Calculated properties

Os2NiTa in C2/m, no. 12 was studied in r²SCAN, where its theoretical E_gap equals 0.00 eV.

Within TASK, chalcopyrite AgFeSe2 in I-42d is found to have a theoretical E_gap of 1.01 eV. In experiments on it, the band gap is 0.23 eV (chalcopyrite).

CrLaO4Cl in C2/m, no. 12 was studied in GW (G₀W₀@HSE06), where its theoretical E_gap equals 4.39 eV.

Within HSE, Ba3TeO4Cl2 in Amm2 is found to have a theoretical E_gap of 4.71 eV.

La2ZnTiO6 (lanthanum zinc titanate) in R-3, no. 148 was studied in HSE, where its theoretical E_gap equals 4.93 eV. Measurements on La2ZnTiO6 (P21/c) find a band gap of 3.9 eV (powder, diffuse reflectance).

LaBO2F2 in C2 was studied in HSE, where its theoretical E_gap equals 7.13 eV.

Within r²SCAN, CuYSb2 in P4/nmm, no. 129 (non-spin-polarized) is found to have a theoretical E_gap of 0.00 eV.

Within HSE, BiCaNa in F-43m, no. 216 is found to have a theoretical E_gap of 1.52 eV.

Within r²SCAN+rVV10, AgBi2AuSe4 in C2/c is found to have a theoretical E_gap of 1.00 eV.

Within HSEsol, LaKTe2 in R-3m, no. 166 is found to have a theoretical E_gap of 2.13 eV.

Within DD-r²SCANH with spin-orbit coupling, HgNa2O2 in I4/mmm, no. 139 is found to have a theoretical E_gap of 4.10 eV.

Sc2Cl3 (scandium sesquichloride) in C2/m, no. 12 (non-spin-polarized) was studied in HSEsol, where its theoretical E_gap equals 1.13 eV.

Within r²SCAN+U, MnSbF8 in C2, no. 5 is found to have a theoretical E_gap of 2.98 eV.

Within r²SCAN, Li2ZnB2O5 in C2221 is found to have a theoretical E_gap of 4.70 eV.

Within r²SCAN, Rh3CoS8 in R-3, no. 148 is found to have a theoretical E_gap of 0.00 eV.

HfZr2O6 in P42/nmc was studied in DD-r²SCANH with spin-orbit coupling, where its theoretical E_gap equals 6.57 eV.

rhombohedral La2NiMnO6 in R-3 was studied in HSE, where its theoretical E_gap equals 2.67 eV. When La2NiMnO6 (phase not stated) is measured, the band gap is 1.08 eV (direct).

CaAgPO4 in P3m1, no. 156 was studied in HSE, where its theoretical E_gap equals 4.17 eV.

CaO2 (calcium peroxide) in C2/c, no. 15 was studied in an optimally tuned hybrid, where its theoretical E_gap equals 7.14 eV.

Within DD-RSH-CAM with spin-orbit coupling, InK2Cl3 in Cmmm, no. 65 is found to have a theoretical E_gap of 5.06 eV.

LiAlS2 (lithium aluminum disulfide) in I-42d, no. 122 was studied in r²SCANh, where its theoretical E_gap equals 4.42 eV.

double perovskite MoMgBa2O6 was studied in HSE, where its theoretical E_gap equals 3.46 eV. Experimentally, it has a band gap of 2.7 eV (powder, diffuse reflectance).

Within HSE06+D3, BiLaO2I2 in P4mm, no. 99 is found to have a theoretical E_gap of 2.48 eV.

Within HSE, Li4SiO4 (tetralithium orthosilicate) in P-43n, no. 218 is found to have a theoretical E_gap of 7.57 eV.